DFT results

Calculations on Au<sub>4</sub>Ba<sub>3</sub>CdMg<sub>3</sub> (Cm, no. 8) with DFT-PBEsol yield a calculated energy gap of 0.00 eV. Calculations on TaMo3S6Te2 (Cm) with HSE06+D3(BJ) yield a calculated energy gap of 0.00 eV. With HSE06+D3, we obtain for an isolated sheet of CF<sub>2</sub>Sc<sub>2</sub> (P-3m1, no. 164) (4 ML) a calculated energy gap of 1.90 eV. Calculations on a (0001)-oriented surface of Ir<sub>3</sub>V (P6<sub>3</sub>/mmc, no. 194) (thickness t = 4.3 Å) with DFT-PBEsol yield a calculated energy gap of 0.00 eV. Calculations on Mo5S3Se7 (Cm) with DFT (r2SCAN) yield a calculated energy gap of 0.99 eV. With HSEsol, we obtain for ordered AlAs<sub>0.25</sub>Sb<sub>0.75</sub> (P3m1, no. 156) a calculated energy gap of 0.92 eV. Calculations on a (100)-oriented surface of Ga<sub>2</sub>HfZr<sub>2</sub> (P4/mbm, no. 127) (thickness t = 3.6 Å) with hybrid DFT (HSE06) yield a calculated energy gap of 0.00 eV. With DFT (r2SCAN), we obtain for a (11-20)-oriented surface of AsN<sub>2</sub>U<sub>2</sub> (P-3m1, no. 164) (thickness t = 3.8 Å) a calculated energy gap of 0.00 eV. With hybrid DFT (HSE06), we obtain for a (11-20)-oriented surface of CoFe<sub>7</sub> (P-6m2, no. 187) (thickness t = 6.1 Å) a calculated energy gap of 0.00 eV. Calculations on tolbachite (cupric chloride) with DFT (LDA) yield a calculated energy gap of 0.00 eV. With HISS, we obtain for an isolated sheet of strontium hydride iodide (SrHI) (P4/nmm, no. 129) (layer count 1) a calculated energy gap of 5.43 eV. Calculations on a (010)-oriented surface of Ag<sub>2</sub>S<sub>6</sub>Sc<sub>2</sub>Sn (C2/m, no. 12) (thickness t = 11.2 Å) with DFT-PBEsol yield a calculated energy gap of 0.86 eV. With DFT-PBEsol, we obtain for Rb2ReBr6 (Fm-3m) (remark: not the ground state) a calculated energy gap of 0.71 eV. With DFT-PBEsol, we obtain for ordered BeSi<sub>0.5</sub>Ge<sub>0.5</sub>P<sub>0.5</sub>Sb<sub>0.5</sub>As (P1, no. 1) (remark: doubtful: the gap is so narrow that the bands may be crossed or inverted) a calculated energy gap of 0.07 eV. Calculations on a (001)-oriented surface of IrSbTe (P2<sub>1</sub>3, no. 198) (thickness t = 9.6 Å) with DFT (r2SCAN) yield a calculated energy gap of 0.27 eV. Calculations on As<sub>2</sub>LaPd<sub>2</sub>Sr (P-3m1, no. 164) with hybrid DFT (HSE06) yield a calculated energy gap of 0.00 eV. Calculations on alpha-cuprous aluminum tetrabromide with GAM yield a calculated energy gap of 2.36 eV. Experimentally, it has an optical gap of 4.39 eV (powder, diffuse reflectance onset). With DFT (r2SCAN), we obtain for a (100)-oriented surface of Ag<sub>2</sub>F<sub>5</sub>H<sub>2</sub> (Immm, no. 71) (thickness t = 3.5 Å) a calculated energy gap of 0.00 eV. Calculations on a (11-20)-oriented surface of ordered InP<sub>0.5</sub>As<sub>0.25</sub>Sb<sub>0.25</sub> (P3m1, no. 156) (thickness t = 6.4 Å) with HISS yield a calculated energy gap of 1.63 eV. With hybrid DFT (HSE06), we obtain for a (010)-oriented surface of ordered TiNiGe<sub>0.5</sub>Si<sub>0.5</sub> (Pmc2<sub>1</sub>, no. 26) (thickness t = 21.1 Å) a calculated energy gap of 0.00 eV. Calculations on lithia (Li<sub>2</sub>O) (P4<sub>2</sub>/mnm, no. 136) with HISS yield a calculated energy gap of 5.97 eV. In the lab, Li2O (Fm-3m) shows a band gap of 8.0 eV (single crystal). With hybrid DFT (HSE06), we obtain for the (11-20) surface of Sc4Zn3Al (R-3m) (7.0 Å film) a calculated energy gap of 0.00 eV. With hybrid DFT (HSE06), we obtain for an isolated sheet of I<sub>6</sub>Na<sub>2</sub>Tc (R-3, no. 148) (3 ML) a calculated energy gap of 0.00 eV. Calculations on BaAgCuS2 (Cmme) with DFT (r2SCAN) yield a calculated energy gap of 1.39 eV.